Computed values

Calculations on an isolated sheet of NbMoSe4 (space group Pmma) (N = 3 layers) with PBE+D3(BJ) yield a theoretical band gap E_g of 0.0 eV. Calculations on Pb8Se3STe4 (space group R-3m) with DFT (PBEsol) yield a density of 8.314 g/cm3, a mean nearest-neighbor separation of 3.072 angstrom, a unit-cell parameter a of 8.835 angstrom, a lattice parameter c of 21.60 angstrom, an average bond length from Se to its 6 closest atoms of 3.055 angstrom and an average bond length from S to its 6 closest atoms of 3.011 angstrom. Calculations on a neutral germanium-site vacancy in FeSi-type rhodium monogermanide (32-atom host supercell) with r2SCAN meta-GGA yield an average outward breathing displacement of the defect's nearest neighbours of -0.063 angstrom and a displacement d_max of the most displaced host atom of 0.249 angstrom. With rev-vdW-DF2, we obtain for Ge2PBr (space group Pmn21) a volume of 23 Å^3/atom. With MACE-MPA-0 (machine-learned potential), we obtain for cubic antiperovskite Ca3NP a bulk elastic modulus of 69 GPa. In experiments on GaSe (P63mc), the band gap is 2.3 eV (film, 3 layers, 77 K, scanning tunnelling spectroscopy). Calculations on an isolated sheet of delta-gallium monoselenide (space group P6_3mc) (N = 2 layers) with HSE06 hybrid DFT yield a theoretical band gap E_g of 2.3 eV. Calculations on a neutral nitrogen-site vacancy in Zr2TaC2N (space group I4/mmm) (30-atom host supercell) with AM05 yield a DOS within ~0.4 eV of E_F of 0.274 states/eV per atom. Calculations on the (100) face of Ag2HgSiTe4 (space group I-42m) (9.3 Å slab) with MACE-MPA-0 (machine-learned potential) yield a specific surface energy of 0.3 J m⁻².